Calculated properties

Crystal, Symmetry, System, Functional, Computed electronic band gap [eV], experiment
WMoS4, C2/m, -, HSE06@PBE, 1.31, "WMoS4 (alloy, P63/mmc): band gap 1.4 eV (photoluminescence at ambient conditions)"
ZnCdCl2Br2, No. 8, -, PBE+rVV10L, 3.04, -
In6Se5S, No. 8, "2D sheet, 1 layer thick", PBE0@PBE, 3.02, -
diamond-cubic Ge(111) slab, No. 227, 13.3 Å layer with hydrogen surface passivation, HSE03, 0.75, -
ordered Ga0.5Al0.5Bi(11-20) slab, No. 156, thickness t = 8.9 Å, PBE+D3, 0.64, -
gamma-MoC, P-6m2, "(11-20) surface, 4.4 Å film", PBE, 0.00, "bulk MoC (NaCl type, Fm-3m): band gap 0 eV (a metal, no gap)"
SnPbS2(010) slab, No. 38, thickness t = 8.2 Å, HSE06@PBE, 1.72, bulk SnPbS2 (Pnma): optical gap 1.05 eV
Al4GaInN6, No. 8, -, PBEsol, 2.42, -
SnPt2S2TeSe3, -, sheet, PBEsol, 1.48, -
rhombohedral BiAgSe2, -, -, HSE06, 0.65, BiAgSe2 (P-3m1): band gap 0.6 eV (at an unstated temperature)
GaP, No. 12, -, HSE06@PBE, 1.39, "GaP (zincblende, F-43m): band gap 2.25 eV (300 K)"
Ru, -, "film with its surfaces parallel to the (0001) planes, ≈11 Å thick, Ru → Pt substitution at the outermost Ru sites", PBE, 0.00, -
beta-Li2SO4, -, -, PBE, 5.86, -
Cu4SeSO10, No. 8, -, revPBE+D3(BJ), 0.00, -
hcp Hf, P63/mmc, "(11-20) surface, 9.6 Å film", PBE, 0.00, "bulk Hf (hcp, P63/mmc): band gap 0 eV (a metal, no gap)"
CdI2-type HfSe2, -, -, GLLB-SC, 0.90, band gap 1.13 eV (1T octahedral layered)
LaSi(100) slab, No. 63, thickness t = 4.6 Å, PBE, 0.00, "bulk LaSi (Pnma): band gap 0 eV (metallic, no gap)"
CuAuSb2, -, "film with its surfaces parallel to the (10-10) planes, ≈11 Å thick, Sb → Ag substitution at the outermost Sb sites", PBEsol, 0.00, -
Rb2PtS2, Immm, "(100) surface, 7.4 Å film", HSE06, 0.00, -
Pd4Au3Ag2In3, Imm2, "(010) surface, 12.6 Å film", r²SCAN, 0.00, -
GeSc2Se2Te2, No. 44, -, LDA, 0.18, -
MoSeTe, No. 186, "2D sheet, 1 layer thick", LDA, 1.33, -
PtZrSe2Te2, No. 6, -, vdW-DF-cx, 0.00, -
NbBiTe4, No. 31, -, PBEsol, 0.00, -